Calculated properties

compound; space group; case; method; result; experiment
Al3P2As; P3m1; -; PET-MAD-S 1.6 (machine-learned potential); elastic modulus C44 39.55 GPa; -
BaPbTi2O6; Fm-3m; at 12 GPa; PET-MAD-S 1.6 (machine-learned potential); volume per atom 12 Å^3/atom; -
face-centered cubic Cu; -; -; PBE; "DOS within ~0.2 eV of EF 0.307 states/eV per atom; mean carrier speed at the Fermi energy 10.76 10⁵ m/s; VRH shear modulus G 52.45 GPa; isotropic Young's modulus in the Voigt–Reuss–Hill (VRH) scheme 140.3 GPa; elastic modulus C11 180.2 GPa; elastic modulus C12 125.9 GPa"; shear modulus 44 GPa (fcc), Young's modulus 124 GPa (fcc), C11 168.4 GPa (cubic, single crystal, 298 K), C12 121 GPa (fcc, single crystal, 298 K)
ScGaBi2O6; R3; under uniaxial strain of -0.8% in the [11-20] direction; PBE; "energy relative to the unstrained structure 0.346 meV atom⁻¹; applied uniaxial stress (σ > 0 for tension) -0.943 GPa"; -
NiFe; P-6m2; -; SevenNet-l3i5 (machine-learned potential); volume per atom 11 Å^3/atom; NiFe (P4/mmm): volume 11.49 Å³/atom (diffraction)
Ti2P2As3Br3; Cm; at the lattice parameters of Ti2P2As3I3; PBE+D3(BJ); calculated band gap 0.0 eV; -
Cs2LiGaCl6; Fm-3m; -; SevenNet-0 (machine-learned potential); frequency of the lowest Γ-point optical mode (negative values denote imaginary frequencies) 42.87 cm⁻¹; -
Cu4CdZnSn2S8; P-42m; (001)-plane biaxial strain: +1%; PBEsol; "lattice parameter a 5.506 Å; c-axis lattice parameter 10.68 Å; mass per unit volume 4.749 g/cc; mean nearest-neighbor separation 2.324 Å; minimum first-shell coordination distance d_min of Sn 2.449 Å; longest center-to-vertex distance in the Sn coordination polyhedron 2.451 Å"; -